| formula | symmetry | system | method | work function Φ [eV] | experiment |
|---|---|---|---|---|---|
| (310) MgTi4N5 surface | No. 87 | - | DFT (r2SCAN) | 2.74 | - |
| (301) TaPt4 surface | No. 87 | - | DFT (r2SCAN) | 4.84 | - |
| (311) copper surface | - | - | r²SCAN+rVV10 | 4.55 | work function = 4.42 eV ((311) face) |
| (110) Fe13Ge2 surface | No. 2 | - | DFT (r2SCAN) | 4.08 | - |
| (170) YNiGa2 surface | No. 63 | ISPIN = 1 | DFT (r2SCAN) | 3.27 | - |
| (001) V2Ru surface | No. 139 | - | DFT (r2SCAN) | 3.32 | - |
| (015) Pt2Mo-type VNi2 surface | No. 71 | ISPIN = 1 | r²SCAN+rVV10 | 4.82 | - |
| ScB4 | P4/mbm | (001) surface | DFT (LDA) | 4.13 | - |
| IrSb | P63/mmc | (20-21) surface | DFT (r2SCAN) | 4.65 | - |
| (102) SrZrTe3 surface | No. 62 | - | r²SCAN+rVV10 | 4.44 | - |
| (131) Hf3Se surface | No. 63 | - | r²SCAN+rVV10 | 3.85 | - |
| (102) TiVAl2 surface | No. 123 | - | DFT (r2SCAN) | 4.41 | - |